{"compound": "MnCoAl5", "space_group": "#63", "method": "r2SCAN meta-GGA", "volumetric mass density [g/cm3]": 4.20, "energy relative to competing phases [meV atom⁻¹]": 13, "cohesive energy Ec [eV atom⁻¹]": 4.01, "DOS at the Fermi level [per eV per atom]": 0.31}
{"compound": "germanium(IV) selenide (GeSe2)", "space_group": "#72", "method": "HSE06+D3", "E_form [eV atom⁻¹]": -0.25, "experiment": "GeSe2 (P21/c): formation enthalpy -102 kJ/mol (by combustion calorimetry in fluorine)"}
{"compound": "PuGe3", "space_group": "#221", "method": "r2SCAN meta-GGA", "V/N [Å^3/atom]": 19.3}
{"compound": "LiBaCu4V3O13", "space_group": "#11", "method": "r²SCAN+U", "E_form [eV atom⁻¹]": -1.95}